First-principles data

crystal, space group, case, experiment, functional, remark, result
TaTi₂C₃, No. 71, "(010) face, 6.6 Å slab", -, GGA-PBE, -, work function 3.82 eV
PdNi, No. 12, -, -, MACE-MPA-0 (machine-learned potential), -, volume 13.3 Å³/atom
ScZn₂, No. 141, -, -, PET-OMat-S (machine-learned potential), without LO-TO splitting, top optical phonon 255 cm-1
Sr₂MgB₂O₆, No. 12, -, "optical gap = 7.21 eV (single crystal, UV cut-off edge in transmission)", RPBE, -, theoretical smallest direct gap 4.974 eV